Simulation summary

Ba<sub>2</sub>TlPCl<sub>2</sub> [P-6m2, No. 187], uniaxial strain ∥ [1-100]: -2.25% by GW (G0W0 from LDA) => calculated bandgap 1.39 eV
K2Se5 [C2/m], at 1 GPa by r2SCAN => volume 27.9 Å³/atom
HfNAt [Pmmn] by rev-vdW-DF2 => volume 24.8 Å³/atom
Ca<sub>2</sub>PtRhSi<sub>2</sub> [P2<sub>1</sub>/m, No. 11], +1.5% (001) biaxial strain by r2SCAN => volume 20.2 Å³/atom
Ni<sub>2</sub>Au<sub>3</sub>CuSn<sub>6</sub> [P-31m, No. 162], +0.5% (0001) biaxial strain by MACE-MPA-0 (machine-learned potential) => volume 20.8 Å³/atom
Co<sub>3</sub>Pt<sub>4</sub>Cu<sub>5</sub> [P3m1, No. 156], lattice parameters set to Co<sub>3</sub>Ag<sub>4</sub>Cu<sub>5</sub> values by r2SCAN => density of states N(E) averaged over approximately E<sub>F</sub> ± 0.4 eV 0.674 states/eV per atom, spin polarisation near the Fermi level -30.65 %, Voigt–Reuss–Hill shear modulus 56.21 GPa, E<sub>Hill</sub> 151.8 GPa, elastic modulus C<sub>11</sub> 316.6 GPa, elastic modulus C<sub>12</sub> 135.6 GPa
Rb2AgLaCl6 [Fm-3m], +1.5% biaxial strain in the (110) plane, other dimensions held by PET-MAD-S 1.6 (machine-learned potential) => E<sub>strained</sub> − E<sub>unstrained</sub> 1.840 meV/atom, average in-plane stress (tensile positive) 0.591 GPa
C<sub>8</sub>H<sub>6</sub>ClN [P-1, No. 2] by rVV10 => ΔE<sub>f</sub> -0.08 eV atom⁻¹
Nb<sub>3</sub>B<sub>4</sub> [Immm, No. 71], +2% (100) biaxial strain by HSE12s => volume 10.6 Å³/atom [lab value: unstrained Nb3B4 (Immm): volume 10.97 Å³/atom (diffraction)]
C4H6I2N2Zn [Cmcm], at 1 GPa by SevenNet-0+D3(BJ) (machine-learned potential) => lowest optical phonon frequency at Γ (imaginary shown as negative) -41.71 cm^-1
LaZnAlGaGe [P4mm, No. 99] by r2SCAN => lattice parameter along the a axis 4.368 Å, lattice parameter c 20.98 Å, mass density 6.200 g/cm3, average nearest-neighbor distance 2.659 Å
Nb2WMo4 [Fmm2], at 6 GPa by r2SCAN => density of states N(E) averaged over approximately E<sub>F</sub> ± 0.2 eV 0.513 states/eV per atom
PuCo<sub>3</sub>C [Pm-3m, No. 221] by LDA (remark: without LO-TO splitting) => highest phonon wavenumber at q = 0 (without LO–TO splitting) 520 cm^-1
Zr3In2S6 [C2/m], -2.25% biaxial strain in the (010) plane, other dimensions held by PBEsol => density of states N(E) averaged over approximately E<sub>F</sub> ± 0.4 eV 0.336 states/eV per atom, E<sub>strained</sub> − E<sub>unstrained</sub> 8.271 meV/atom, average in-plane stress (tensile positive) -2.652 GPa
Mg2Au2Ga [Immm] by rev-vdW-DF2 (remark: doubtful: it includes the strain energy of another functional's geometry) => ΔE<sub>f</sub> -0.43 eV atom⁻¹
LiAuF<sub>2</sub> [R-3m, No. 166] by r2SCAN => hole effective mass m<sub>h</sub>* harmonically averaged over directions 0.589 m_0
MnFe5CoGe [P2/m], P2/m order with 29% unlike pairs by SevenNet-0 (machine-learned potential) => ΔE<sub>f</sub> -0.10 eV atom⁻¹
MgAu<sub>2</sub>Ga [Fm-3m, No. 225] by HSE06 => density of states N(E) averaged over approximately E<sub>F</sub> ± 0.2 eV 0.219 states/eV per atom, average v<sub>F</sub> 14.35 10⁵ m/s
COSe [R3m, No. 160], +4.5% (10-10) biaxial strain by r²SCAN+D3(BJ) => lowest optical phonon frequency at Γ (imaginary shown as negative) 76.49 cm^-1
CoNb2O6 [C2/m] by TASK => average electron effective mass 2.91 m_0
V2MoAl [P42/mmc], -1.5% uniaxial strain along [110], other dimensions held by PBEsol => density of states N(E) averaged over approximately E<sub>F</sub> ± 0.2 eV 1.321 states/eV per atom, E<sub>strained</sub> − E<sub>unstrained</sub> 2.405 meV/atom, axial stress under uniaxial loading (tensile positive) -4.131 GPa
C<sub>2</sub>H<sub>4</sub>N<sub>2</sub>S<sub>2</sub> [P2<sub>1</sub>/c, No. 14] by GW (G0W0 from r²SCAN) => calculated minimum direct band gap 4.033 eV
HfIr<sub>7</sub> [Fm-3m, No. 225] by r2SCAN => ΔE<sub>f</sub> -0.43 eV atom⁻¹
W<sub>3</sub>MoS<sub>8</sub> [Imm2, No. 44], at a pressure of 8 GPa by r²SCAN+D3(BJ) (remark: doubtful) => average electron effective mass 0.47 m_0
TiSn<sub>2</sub>S<sub>4</sub>Se<sub>2</sub> [Cm, No. 8] by r²SCAN+D3(BJ) => volume 23.2 Å³/atom
YCr<sub>2</sub>AlO<sub>6</sub> [R3, No. 146], ordered, space group R3, 100% unlike pairs by HSEsol => calculated bandgap 4.08 eV
Sr<sub>2</sub>PtAl [R3m, No. 160], +1.2% (0001) biaxial strain by TPSS => density of states N(E) averaged over approximately E<sub>F</sub> ± 0.2 eV 0.841 states/eV per atom, average v<sub>F</sub> 4.171 10⁵ m/s
Li<sub>4</sub>Sn<sub>2</sub>S<sub>5</sub>O [Cm, No. 8] by PBEsol => polycrystalline transverse sound velocity 2.131 km s⁻¹, θ<sub>D</sub>^el 264.4 K
BaSnF₆ [Fm3̄m], -1.6% equibiaxial strain in (111) by r²SCAN+rVV10 => calculated minimum direct band gap 6.723 eV
TeP<sub>2</sub>O<sub>6</sub>F<sub>2</sub> [P-3, No. 147] by r²SCAN+D3(BJ) => volume 14.0 Å³/atom
Sr3MoO6 [C2/m] by HSE06 => smallest first-neighbour distance of oxygen 1.914 Å, maximum first-shell bond length around oxygen 1.915 Å
3R delafossite YCuO<sub>2</sub>, +2% (0001) biaxial strain by OFR2 => average electron effective mass 0.69 m_0